[DFT (r2SCAN)] K2TlSb [P63/mmc]: total magnetic moment per atom = 0.0 Bohr magnetons per atom
[r2SCAN+rVV10] Na4TlI5 [I4/m]: total magnetic moment per atom = 0.0 Bohr magnetons per atom
[r2SCAN+U] ZnMn4Fe2O7 [P-1]: volume per atom = 11 A^3/atom
[r2SCAN+U+rVV10] Cs2CoCl6 [I4/mmm]: density = 3.52 g/cc
[r2SCAN+rVV10] HgSc2S4 [Fd-3m]: density = 4.48 g/cc, decomposition energy ΔE_d (compound minus competing phases) = -6 meV/atom, cohesive energy (E_coh) = 4.72 eV per atom
[r2SCAN+rVV10] RbCuCrF6 [Pnma]: theoretical min. direct gap = 0.94 eV
[DFT (r2SCAN)] BaSrF4 [I41/amd]: mean energy of the filled barium p states = -8.04 eV
[DFT (r2SCAN)] SrF2 [P4/nmm]: formation enthalpy = -4.2 eV per atom; vs experiment: SrF2 (Fm-3m): formation enthalpy = -1217 kJ/mol (298 K, experimental value from the JANAF tables)
[DFT (r2SCAN)] HfNbN2 [R-3m]: density = 11.10 g/cc, cohesive energy (E_coh) = 7.12 eV per atom, density of states at the Fermi energy = 0.32 per eV per atom
[r2SCAN+rVV10] ZrCoBi [F-43m]: formation enthalpy = -0.4 eV per atom
[DFT (r2SCAN)] Hg3O(SO4) [C2]: volume per atom = 17 A^3/atom
[PBEsol+DMFT at 600 K with a fixed double counting, paramagnetic] Y4RhC2O [P63/mmc], double counting: fixed, kelvin: 600: paramagnetic DMFT band gap = 0.0 eV, m*/m_band (DMFT) = 1.1, electronic specific heat coefficient γ per formula unit from dynamical mean-field theory = 3.6 mJ/(mol K²), largest long-lived local moment of the paramagnet along a single axis from dynamical mean-field theory = 0.1 μ_B, largest instantaneous local magnetic moment along one axis from DMFT = 1.16 μ_B
[DFT (r2SCAN)] KVF6 [P-31c]: formation enthalpy = -3.1 eV per atom
[r2SCAN+rVV10] Mn5Se4Br2 [C2]: formation enthalpy = -0.9 eV per atom
[r2SCAN+U] FeAl3O6 [R-3] (remark: the magnetic order is undecided): max. atomic moment = 3.94 μ_B, saturation magnetization = 0.65 T, energy advantage of parallel spin alignment over the best alternative arrangement = 0.0 meV per magnetic atom
[HSEsol] cubic double perovskite Cs2InSbBr6: theoretical energy band gap = 0.3 eV
[DFT (r2SCAN)] MoCr2C2 [Cmcm]: max. atomic moment = 1.97 μ_B, saturation magnetization = 0.00 T, absolute DOS spin polarization at E_F = 0.0 %, energy advantage of parallel spin alignment over the best alternative arrangement = -110 meV per magnetic atom
[DFT-PBEsol] Y3Ni7Be2 [R-3m]: formation enthalpy = -0.5 eV per atom
[r2SCAN, harmonic] LaPtGe [P-6m2]: lowest optical phonon frequency ω_opt(Γ) in r2SCAN (< 0 if imaginary) = 81 cm^-1, frequency of the top phonon branch at Γ at the r2SCAN level, ignoring LO-TO splitting = 203 cm^-1, lowest wavenumber of the cell-doubling phonons calculated with r2SCAN (negative if imaginary) = 43 cm^-1, wavenumber of the largest imaginary mode at the r²SCAN level (written as negative, 0 if absent) = 0 cm^-1, maximum phonon frequency (r2SCAN) = 216 cm^-1, r²SCAN mean phonon frequency = 107 cm^-1
[r2SCAN+rVV10] Rb2ReI6 [Fm-3m]: formation enthalpy = -0.8 eV per atom
[HSE06+D3] SnP2Se3S3 [R3]: total magnetic moment per atom = 0.0 Bohr magnetons per atom
[G0W0@r2SCAN] H2SiO2 [P4332]: theoretical E_g,dir − E_g (G0W0, no excitonic effects) = 0.00 eV
[hybrid DFT (HSE06)] Cs3La2Bi3 [Pmmn]: theoretical min. direct gap = 0.88 eV
[DFT (r2SCAN)] Li3Sn [R-3m]: total magnetic moment per atom = 0.0 Bohr magnetons per atom